Computed values

## rhombohedral ordered Sn$_{0.2}$Si$_{0.8}$C (R3m), -1% biaxial strain parallel to (10$\bar{1}$0)
PET-OMat-S (machine-learned potential) results
V/N: 11.4 Å3/atom

## orthorhombic ZrAlB$_{4}$ (Pmmm)
PET-OMat-S (machine-learned potential) results
V/N: 9.5 Å3/atom

## NaLaO2 (R-3m)
PBEsol results
V/N: 15.9 Å3/atom

## trigonal ordered Si$_{0.5}$Ge$_{0.25}$Sn$_{0.25}$ (P3m1), +1.5% axial strain in the [11$\bar{2}$0] direction
PBE results
V/N: 25.2 Å3/atom

## monoclinic ordered Cu$_{2}$Sn$_{0.5}$Si$_{0.5}$O$_{4}$ (P2/m)
MACE-MPA-0 (machine-learned potential) results
V/N: 10.7 Å3/atom

## hexagonal MoC (P6$_{3}$/mmc), P = 10 GPa
r2SCAN results
V/N: 10.2 Å3/atom

## ReO3-type TiF$_{3}$
PBE results
V/N: 15.4 Å3/atom
expt.: TiF3 (R-3c): volume = 14.53 Å³/atom (diffraction)

## body-centered cubic Pt
PET-MAD-S 1.6 (machine-learned potential) results
V/N: 15.7 Å3/atom
expt.: Pt (Fm-3m): volume = 15.08 Å³/atom (diffraction)